NiAu (C2/m, No. 12), -2% (100) biaxial strain
functional: DFT (PBE)
near-Fermi-level density of states (DOS, window half-width ≈ 0.2 eV): 1.201 states/eV per atom
spin polarization around the Fermi energy: -64.94 %
maximum local spin moment: 0.489 Bohr magnetons
E(ε) − E(0): 11.15 meV atom⁻¹
average in-plane normal stress (+ tensile, − compressive): -6.482 GPa

BaAl4 (I4/mmm), +4.5% biaxial strain in the (001) plane
functional: r2SCAN+D3(BJ)
near-Fermi-level density of states (DOS, window half-width ≈ 0.2 eV): 0.298 states/eV per atom
E(ε) − E(0): 27.79 meV atom⁻¹
average in-plane normal stress (+ tensile, − compressive): 3.797 GPa

MoP (P-6m2)
functional: LDA (VWN)
near-Fermi-level density of states (DOS, window half-width ≈ 0.2 eV): 0.385 states/eV per atom
average vF: 6.291 10⁵ m/s

ZrTiSi2 (Pmc21, No. 26), -0.5% uniaxial deformation along [001]
functional: DFT (PBE)
near-Fermi-level density of states (DOS, window half-width ≈ 0.2 eV): 0.289 states/eV per atom

Mo6CoIr (Pm-3, No. 200)
functional: RPBE
near-Fermi-level density of states (DOS, window half-width ≈ 0.2 eV): 1.220 states/eV per atom
spin polarization around the Fermi energy: -11.07 %
maximum local spin moment: 1.239 Bohr magnetons

CrTiHfN3 (Imm2, No. 44)
functional: rSCAN
near-Fermi-level density of states (DOS, window half-width ≈ 0.2 eV): 0.301 states/eV per atom
spin polarization around the Fermi energy: -22.57 %
maximum local spin moment: 2.697 Bohr magnetons

Ti2SeS (Pmm2, No. 25)
functional: DFT (r2SCAN)
remark: doubtful
near-Fermi-level density of states (DOS, window half-width ≈ 0.2 eV): 0.168 states/eV per atom

bcc Na
functional: DFT-LDA
near-Fermi-level density of states (DOS, window half-width ≈ 0.2 eV): 0.427 states/eV per atom
average vF: 11.21 10⁵ m/s
direction-averaged Drude plasma frequency: 6.298 eV
ρ0λ averaged over transport directions: 13.16 10⁻¹⁶ Ω m²
experimental value: plasma energy = 5.7 eV (Drude fit to optical data)

AgIn (P-6m2, No. 187), biaxially strained by +2% in the (11-20) plane, cell otherwise fixed
functional: DFT (PBEsol)
near-Fermi-level density of states (DOS, window half-width ≈ 0.2 eV): 0.297 states/eV per atom
average vF: 11.22 10⁵ m/s
average in-plane normal stress (+ tensile, − compressive): 2.884 GPa

TiCrN2 (Pmm2), on the lattice of TiWN2
functional: DFT (PBEsol)
near-Fermi-level density of states (DOS, window half-width ≈ 0.2 eV): 0.225 states/eV per atom
average vF: 2.003 10⁵ m/s

PbGe (P63mc, No. 186)
functional: DFT-LDA
near-Fermi-level density of states (DOS, window half-width ≈ 0.2 eV): 0.107 states/eV per atom

TaNbC2 (P-6m2), +0.75% biaxial strain in the (0001) plane
functional: WC
near-Fermi-level density of states (DOS, window half-width ≈ 0.2 eV): 0.842 states/eV per atom
E(ε) − E(0): 2.152 meV atom⁻¹
average in-plane normal stress (+ tensile, − compressive): 4.636 GPa